DFT results

L12 FeNi3 [Pm-3m], +1% uniaxial strain along [111]
functional: PBEsol
density of states within about 0.2 eV of the Fermi level: 0.711 states/eV per atom
mean Fermi velocity: 3.349 10⁵ m/s
spin polarisation near the Fermi level: -58.85 %
largest spin moment on one atom: 2.869 μB
energy relative to the unstrained cell: 1.114 meV/atom
uniaxial stress, positive in tension: 3.621 GPa
lab value: unstrained FeNi3 (Cu3Au type, Pm-3m): ordered moment 2.99 μB (for Fe, ordered state)

PtNi [R-3m]
functional: SCAN
density of states within about 0.2 eV of the Fermi level: 0.386 states/eV per atom
mean Fermi velocity: 7.509 10⁵ m/s
spin polarisation near the Fermi level: -13.59 %
largest spin moment on one atom: 1.061 μB
lab value: Ni0.5Pt0.5 (alloy, Fm-3m): ordered moment 0.28 μB (for Ni, magnetic diffuse neutron scattering)

Sc4YN5 [I4/mmm], -0.5% uniaxial strain along [001]
functional: PBEsol
density of states within about 0.2 eV of the Fermi level: 0.029 states/eV per atom
energy relative to the unstrained cell: 0.371 meV/atom
uniaxial stress, positive in tension: -1.883 GPa

Nb2TiRe [P2/m], +1.2% biaxial strain in the (001) plane
functional: PBE
density of states within about 0.2 eV of the Fermi level: 1.007 states/eV per atom
energy relative to the unstrained cell: 4.034 meV/atom
mean in-plane stress, positive in tension: 3.344 GPa

Pb2FeNbO6 [P4/mmm], +1.6% uniaxial strain along [001], other dimensions held
functional: PBEsol
density of states within about 0.2 eV of the Fermi level: 0.310 states/eV per atom
spin polarisation near the Fermi level: -43.03 %
largest spin moment on one atom: 3.245 μB
energy relative to the unstrained cell: 0.583 meV/atom
uniaxial stress, positive in tension: 1.507 GPa
lab value: unstrained PbFe0.5Nb0.5O3 (alloy, rhombohedral perovskite, R3): ordered moment 2.55 μB (polycrystal, for Fe, 4.2 K, neutron diffraction)

Hg2AuBi [F-43m], at 1.5 GPa
functional: PBE
density of states within about 0.2 eV of the Fermi level: 0.526 states/eV per atom
mean Fermi velocity: 7.871 10⁵ m/s

CrMoN2 [Pmm2], -0.5% biaxial strain in the (001) plane
functional: PBE
density of states within about 0.2 eV of the Fermi level: 0.646 states/eV per atom
mean Fermi velocity: 3.382 10⁵ m/s
energy relative to the unstrained cell: 1.195 meV/atom
mean in-plane stress, positive in tension: -4.003 GPa

HfN [P63/mmc]
functional: PBEsol
density of states within about 0.2 eV of the Fermi level: 0.255 states/eV per atom

WRh3 [P63/mmc]
functional: PBE
density of states within about 0.2 eV of the Fermi level: 0.775 states/eV per atom

LiCu [R-3m]
functional: PBE
density of states within about 0.2 eV of the Fermi level: 0.338 states/eV per atom
mean Fermi velocity: 9.003 10⁵ m/s

CoPd [Pm-3m], on the lattice of CoFe
functional: PBE
density of states within about 0.2 eV of the Fermi level: 1.464 states/eV per atom
spin polarisation near the Fermi level: -77.68 %
largest spin moment on one atom: 1.839 μB
lab value: unstrained CoPd (phase not stated): ordered moment 1.97 μB (for Co, neutron diffraction)

VSnSe4, isolated sheet
functional: PBEsol
density of states within about 0.2 eV of the Fermi level: 0.473 states/eV per atom

Pt3PdGe2Si2 [Pm], -0.8% uniaxial strain along [100]
functional: r2SCAN+rVV10
density of states within about 0.2 eV of the Fermi level: 0.234 states/eV per atom

NbCrAlC [P63mc]
functional: r2SCAN
density of states within about 0.2 eV of the Fermi level: 0.502 states/eV per atom

Pb2FeTaO6 [P4/mmm]
functional: WC
remark: not the ground state
density of states within about 0.2 eV of the Fermi level: 0.271 states/eV per atom
spin polarisation near the Fermi level: -51.09 %
largest spin moment on one atom: 3.410 μB
lab value: Pb2FeTaO6 (alloy, R3m): ordered moment 3.08 μB (for Fe, 10 K, neutron powder diffraction)

Fe3CoMn3 [Cm], +1% biaxial strain in the (100) plane, other dimensions held
functional: LDA
remark: doubtful
density of states within about 0.2 eV of the Fermi level: 1.560 states/eV per atom

NbWS2Te2, isolated sheet, +1% biaxial strain in its plane
functional: r2SCAN
density of states within about 0.2 eV of the Fermi level: 0.532 states/eV per atom

GeSnSe4 [P-3m1]
functional: LDA
remark: doubtful
density of states within about 0.2 eV of the Fermi level: 0.233 states/eV per atom

SnZnO2 [R-3m], at 12 GPa
functional: AM05+U
density of states within about 0.2 eV of the Fermi level: 0.124 states/eV per atom

ScTi6Ta [P-6m2]
functional: PBE
density of states within about 0.2 eV of the Fermi level: 1.107 states/eV per atom

AgIn [P3m1]
functional: PBEsol
density of states within about 0.2 eV of the Fermi level: 0.322 states/eV per atom
mean Fermi velocity: 10.23 10⁵ m/s

HfNbC2 [R-3m]
functional: PBEsol
density of states within about 0.2 eV of the Fermi level: 0.315 states/eV per atom
mean Fermi velocity: 6.393 10⁵ m/s

gamma-TiAl [P4/mmm], at 6 GPa
functional: PBEsol
density of states within about 0.2 eV of the Fermi level: 0.882 states/eV per atom
mean Fermi velocity: 3.763 10⁵ m/s

Co4SnGe [P-6m2]
functional: LAK
density of states within about 0.2 eV of the Fermi level: 1.026 states/eV per atom
spin polarisation near the Fermi level: -76.80 %
largest spin moment on one atom: 1.865 μB

Ge3C [P3m1]
functional: revTPSS
density of states within about 0.2 eV of the Fermi level: 0.169 states/eV per atom

Mo [Im-3m]
functional: r2SCAN
density of states within about 0.2 eV of the Fermi level: 0.570 states/eV per atom
mean Fermi velocity: 8.311 10⁵ m/s

Ag5PdSn2 [Pmm2]
functional: LDA
density of states within about 0.2 eV of the Fermi level: 0.282 states/eV per atom

TaNbB2 [Amm2], +2% uniaxial strain along [100]
functional: PBEsol
density of states within about 0.2 eV of the Fermi level: 0.217 states/eV per atom
energy relative to the unstrained cell: 6.334 meV/atom
uniaxial stress, positive in tension: 9.450 GPa

Zr2NS [P4/mmm]
functional: PBEsol
density of states within about 0.2 eV of the Fermi level: 0.543 states/eV per atom
mean Fermi velocity: 7.851 10⁵ m/s

HfSi3C2Ge2 [P3m1]
functional: LDA
density of states within about 0.2 eV of the Fermi level: 0.331 states/eV per atom

PbCaFeBiO6 [F-43m]
functional: r2SCAN
remark: doubtful
density of states within about 0.2 eV of the Fermi level: 0.055 states/eV per atom
spin polarisation near the Fermi level: 27.02 %

Si2VMo2N5 [R3m], +0.75% uniaxial strain along [0001]
functional: LDA
density of states within about 0.2 eV of the Fermi level: 0.433 states/eV per atom